We ran GW (G0W0@PBE) on monoclinic HfO2 and found that its calculated Eg is 5.64 eV. Experiment gives HfO2 (P21/c) a band gap of 5.8 eV (monoclinic).

When BiGaO3 (space group C2/m) (+1.6% uniaxial strain along [001], other dimensions held) is calculated with HSE06@PBE, the calculated Eg is 2.63 eV.

When MgGeN2 (space group P3m1) (+1.6% biaxial strain in the (0001) plane) is calculated with GW (G0W0@PBE), the calculated Eg is 0.75 eV. As measured, MgGeN2 (Pna21) has a band gap of 4.28 eV (film, optical transmittance).

We ran HSE06@PBE on ZnCdSe2 (space group #115) (under biaxial strain of +3% in the (001) plane) and found that its calculated Eg is 1.62 eV. Measurements on unstrained ZnCdSe2 (alloy, F-43m) find a band gap of 2.1 eV (experimental value quoted from Adachi's 2009 compilation).

When FeAsS (space group #14) (under biaxial strain of -3% in the (100) plane) is calculated with HSEsol (remark: doubtful), the calculated Eg is 1.37 eV. In experiments on unstrained FeAsS (P21/c), the band gap is 0.78 eV.

When Cd2Na2CTe (space group #25) is calculated with GGA-PBEsol, the calculated Eg is 0.00 eV.

We ran GGA-PBE on TaNbS2Se2 (space group #156) (+3% equibiaxial strain in (0001), other strain components zero) and found that its calculated Eg is 0.00 eV.

When murashkoite (FeP) is calculated with rSCAN, the calculated Eg is 0.00 eV.